Simulation summary

## calcium cobalt oxide CaCo2O4 (space group Fd-3m)
r²SCAN+U results
calculated Eg^dir: 2.90 eV

## IrRh2Sb3Te3 (space group P21)
HSE06 results
calculated Eg^dir: 0.74 eV

## potassium sodium beryllium antimonide KNa2Be3Sb3 (space group P3m1)
HSEsol results
calculated Eg^dir: 1.52 eV
crystallographic density Dx: 3.64 g/cm^3
formation energy ΔEcp relative to the most competing phases: 14 meV per atom

## Ba3Lu4O9 (space group C2/m)
HSE06 results
calculated Eg^dir: 4.35 eV
crystallographic density Dx: 8.20 g/cm^3
formation energy ΔEcp relative to the most competing phases: 92 meV per atom
experiment: Ba3Lu4O9 (R3): band gap = 5.64 eV (powder, diffuse reflectance)

## HgAuSI (space group Pbcm)
HSE06 results
calculated Eg^dir: 2.81 eV

## As2OS2 (space group Cm)
HSE06 results
calculated Eg^dir: 2.67 eV

## Hg3Te2Br2 (space group I213)
HSE06 results
calculated Eg^dir: 2.66 eV
calculated band gap including spin-orbit coupling: 2.47 eV
experiment: band gap = 2.7 eV (cubic), band gap = 2.5 eV

## Sm2Tc2O7 (space group Fd-3m)
r²SCAN results
remark: 4f levels left out
calculated Eg^dir: 1.59 eV

## Li2CO3 (space group C2)
HSE06 results
calculated Eg^dir: 6.71 eV
experiment: Li2CO3 (C2/c): optical gap = 7.5 eV (roughly, between 7.1 and 7.6 eV by the onset's assumed shape, at 295 K, by reflection electron energy loss spectroscopy)

## silver manganese iron sulfide AgMn2FeS4 (space group I-42m)
HSE06 results
calculated Eg^dir: 1.95 eV
crystallographic density Dx: 3.84 g/cm^3

## lithium lead fluoride LiPbF3 (space group Pnma)
HSE06 results
calculated Eg^dir: 5.41 eV

## K2WO4 (space group C2/m)
HSE06 results
calculated Eg^dir: 6.40 eV

## lithium manganese nitride Li5Mn4N6 (space group Cm)
r²SCAN results
calculated Eg^dir: 0.62 eV

## cesium gold antimonide CsAuSb (space group Cmcm)
HSEsol results
calculated Eg^dir: 1.64 eV
crystallographic density Dx: 6.60 g/cm^3

## sodium zinc sulfide Na2ZnS2 (space group I-42d)
HSE06 results
calculated Eg^dir: 3.51 eV

## AlInSi2O6 (space group Cc)
r²SCAN results
calculated Eg^dir: 4.05 eV

## ilmenite-type MnNiO3
r²SCAN results
calculated Eg^dir: 1.77 eV
experiment: MnNiO3 (rhombohedral, R-3): band gap = 2.2 eV (nanostructure, UV-visible absorption)

## orthorhombic MgGeN2 (space group Pna21)
r²SCAN results
calculated Eg^dir: 3.35 eV
experiment: MgGeN2 (Pna21): band gap = 4.28 eV (film, optical transmittance)

## LuLaSeS2 (space group Cmc21)
HSE06 results
calculated Eg^dir: 1.91 eV

## Cs2NaInCl6 (cesium sodium indium chloride) (space group Fm-3m)
HSE06 results
calculated Eg^dir: 4.58 eV
experiment: optical gap = 4.9 eV (powder, UV-vis absorption)

## Ba3AsN (space group Pnma)
HSE06 results
calculated Eg^dir: 1.07 eV

## Mg2SiO4 (magnesium orthosilicate) (space group P-3m1)
HSE06 results
calculated Eg^dir: 6.67 eV
experiment: Mg2SiO4 (forsterite, Pnma): optical gap = 7.5 eV (single crystal, onset of absorption, possibly excitonic, band gap may be higher, optical transmission)

## lithium titanium sulfide Li2TiS3 (space group C2/m)
HSE06 results
calculated Eg^dir: 1.79 eV
crystallographic density Dx: 2.69 g/cm^3
formation energy ΔEcp relative to the most competing phases: -34 meV per atom

## SrBaH3Cl (space group P3m1)
HSE06 results
calculated Eg^dir: 3.25 eV